## Ba8Mg3RuW4O24 (Pm-3m)
r2SCAN+U results
volume: 13.3 Å³ per atom

## Sc2MgZrB4N2 (R-3m)
r2SCAN results
volume: 10.6 Å³ per atom

## ordered CaSn0.5Ge0.5Te2 (Pm)
r2SCAN+rVV10 results
volume: 31.3 Å³ per atom

## CaHf5TiTaCo7Sb8 (R3m)
PBEsol results
volume: 18.7 Å³ per atom

## rock-salt CdS (Fm-3m)
r2SCAN results
volume: 20.3 Å³ per atom
experiment: CdS (F-43m): volume = 24.81 Å³/atom (diffraction)

## BaWO3F2 (P21)
r2SCAN results
volume: 16.5 Å³ per atom

## Sc2Nb4Zn (I4/mmm)
PBEsol results
volume: 18.3 Å³ per atom

## In2Se3 (Cm)
optB86b-vdW results
volume: 26.2 Å³ per atom
experiment: In2Se3 (R-3m): volume = 27.85 Å³/atom (diffraction)

## LaGd4Y3O8Te2F4 (P4mm)
r2SCAN results
volume: 16.6 Å³ per atom

## Na5Cd12In12 (I-43m)
r2SCAN results
volume: 24.1 Å³ per atom

## Rb4NaLu3Ta2O12 (P2)
r2SCANh results
volume: 16.7 Å³ per atom

## wurtzite InN
HSE06 results
volume: 15.4 Å³ per atom
experiment: volume = 15.39 Å³/atom (diffraction)

## MgGa(CN2)2(OH) (Cc)
r2SCANh results
volume: 10.4 Å³ per atom

## Hf2TaN3 (P63/mmc)
r2SCAN results
volume: 11.2 Å³ per atom

## calcium ferrite-type SrSc2O4
r2SCAN results
volume: 12.5 Å³ per atom

## TlNi3ScHf3Te8 (Pm)
r2SCAN results
volume: 31.6 Å³ per atom